KAsS2 in No. 164; HSE06; calculated E_g^dir: 2.385 eV; median energy of optical transitions: 4.403 eV
Rb2ZrCl6 (rubidium hexachlorozirconate) in No. 164; PBEsol; static k value: 10
ordered MgS0.6Te0.4 in No. 119; r²SCAN; minimum optical phonon frequency ω_min at the Γ point (imaginary modes negative): 43.76 cm-1
ordered Ga0.4Al0.6Bi in No. 119; LDA; atomic volume: 31 Å³ per atom
ordered Ge0.625Si0.375 in No. 6, ε_biax = +2.4% in the (001) plane; r²SCAN; strain energy per atom: 14.64 meV/atom; avg. in-plane stress (+ = tension): 4.321 GPa
La4Ti3O12 in No. 148, ε_biax = +1.5% in the (0001) plane; PBEsol; atomic volume: 12 Å³ per atom; vs lab value: unstrained La4Ti3O12 (R-3): volume = 12.33 Å³/atom (diffraction)
B2S3 (boron trisulfide) in No. 36; HSE12s; calculated E_g^dir: 3.145 eV
Li2BaTe2 in No. 139; PBEsol; minimum optical phonon frequency ω_min at the Γ point (imaginary modes negative): 61.97 cm-1